Calculated properties

## LiMnF3 (R-3), -1% biaxial strain in the (11-20) plane
r2SCAN meta-GGA results
largest spin moment on one atom: 4.595 μB
energy relative to the unstrained cell: 0.980 meV/atom
mean in-plane stress, positive in tension: -1.071 GPa

## cubic perovskite potassium zinc trifluoride, under uniaxial strain of -2% in the [001] direction
PET-OMat-S (machine-learned potential) results
volume: 14 Å³ per atom
measured: unstrained KZnF3 (Pm-3m): volume 13.29 Å³/atom (diffraction)

## cubic strontium titanium trioxide, under uniaxial strain of +2% in the [001] direction
optB88-vdW results
volume: 12 Å³ per atom
measured: unstrained SrTiO3 (Pm-3m): volume 11.91 Å³/atom (diffraction)

## ordered MoS1.5Se0.5, isolated sheet, -1% equibiaxial in-plane strain
MS2 results
remark: doubtful
ionization potential: 5.6 eV